C5H7Cl2N5O (Pnma): calculated and measured properties

### Volume
| source | value | notes |
|---|---|---|
| r2SCAN+rVV10 | 10.64 Å³/atom | calculated |
| measured | 10.86 Å³/atom | 100 K, diffraction |